First-principles data

formula & space group & case & method & remark & result & experiment \\
\hline
triclinic Ta₃NbAs₄P₄ & P1 & - & PET-MAD-S 1.6 (machine-learned potential) & - & polycrystalline transverse sound velocity 3.157 km s⁻¹; elastic-constant Debye temperature TD 404.6 K & - \\
tetragonal intermetallic Ag₅Cu₃ & P4/mmm & +1.5% uniaxial strain along [110] & r²SCAN & - & minimum optical phonon frequency ω_min at the Γ point (imaginary modes negative) 49.25 cm^-1 & - \\
rhombohedral CaMgAsCl & R3̄m & - & LDA & - & calculated band gap 1.82 eV & - \\
tetragonal barium chromium sulfide (Ba₃Cr₂S₆) & I4/mmm & - & r²SCAN & without LO-TO splitting & ω_max(Γ) 396 cm^-1 & - \\
B4Al2PSb5 & P3m1 & - & OFR2 & - & average DOS within approximately ±0.4 eV of the Fermi level 0.126 states/eV per atom & - \\
trigonal Pb₇Ge₄Si & P3m1 & - & GGA-PBEsol & without LO-TO splitting & ω_max(Γ) 321 cm^-1 & - \\
Ge & P21/m & - & Tersoff (force field) & - & volume 23.7 Å³/atom & Ge (Fd-3m): volume = 22.64 Å³/atom (298 K, diffraction) \\
hexagonal zinc indium gallium oxide (Zn₄InGaO₇) & P6₃/mmc & -3.6% biaxial strain in the (11-20) plane & GGA-PBEsol & - & E_strained − E_unstrained 19.93 meV/atom; average of the two in-plane principal stresses (tension taken as positive) -7.197 GPa & - \\
tetragonal magnesium mercury zinc selenide (Mg₂HgZn₂Se₅) & I4̄m2 & - & GGA-PBEsol & doubtful & low-frequency dielectric constant 11.3 & - \\
orthorhombic intermetallic NbNi₂ & Immm & - & SOGGA & - & volume 12.5 Å³/atom & - \\
orthorhombic iron platinum boride (Fe₃PtB₂) & Fmm2 & on the lattice of Fe3NiB2 & HISS & - & calculated band gap 0.00 eV & - \\
tetragonal intermetallic Sc₄RhPd₃ & P4/mmm & - & GGA-PBEsol & - & resistivity ρ at 300 K 12.6 uOhm cm & - \\
monoclinic In₂SrCl₂Br₂ & C2/m & - & rVV10 & - & conduction-band effective mass 0.55 m_e & - \\
monoclinic La₄TeSe₃S₂ & Pm & - & r2SCAN+D3(BJ) & - & directionally averaged hole effective mass (harmonic mean) 2.614 m_e; highest phonon frequency at q = 0 for the cell used in the calculation 223.5 cm^-1; alloy formation enthalpy from the R3̄m parent compounds La₂Te₂S and La₂Se₂S 2.111 meV/atom & - \\
tetragonal zirconium silicon sulfide & P4/nmm & - & r²SCAN & - & G_VRH 87.68 GPa; Young's modulus (Voigt–Reuss–Hill average) 214.9 GPa; elastic tensor component C11 262.6 GPa; elastic tensor component C12 78.98 GPa; elastic tensor component C13 81.73 GPa; elastic tensor component C33 181.5 GPa & - \\
TaMnCrS6 & Cm & - & GGA-PBEsol & - & calculated band gap 0.00 eV & - \\
tetragonal Pb₂SSe & I4₁/amd & at 1 GPa & DSH & - & calculated band gap 0.49 eV & PbS0.5Se0.5 (alloy, Fm-3m) at ambient pressure: band gap = 0.33 eV (300 K) \\
tetragonal barium ruthenium rhodium germanide (Ba₂RuRhGe₂) & P4̄m2 & +1% uniaxial strain along [100] & vdW-DF-C09 & - & volume 24.7 Å³/atom & - \\
BaSrCrTaO6 & F-43m & at 4 GPa & HSE & not the ground state; without LO-TO splitting & ω_max(Γ) 872 cm^-1 & - \\
trigonal Zn₆S₃SeTe₂ & P3m1 & - & MGGAC & - & directionally averaged hole effective mass (harmonic mean) 0.391 m_e & - \\
rhombohedral Sr₂BiSbO₆ & R3̄ & - & r2SCAN+D4 & - & directionally averaged hole effective mass (harmonic mean) 1.057 m_e; highest phonon frequency at q = 0 for the cell used in the calculation 689.8 cm^-1 & - \\
orthorhombic intermetallic Zr₅Ru & Cmmm & - & r²SCAN & - & average DOS within approximately ±0.2 eV of the Fermi level 0.983 states/eV per atom & - \\
Sn2S3Se & P-1 & -0.8% biaxial strain in the (100) plane & rVV10 & - & calculated band gap 0.48 eV & - \\
orthorhombic scandium hafnium nitride (Sc₂HfN) & Immm & - & PET-OMAD-S (machine-learned potential) & - & volume 17.4 Å³/atom & - \\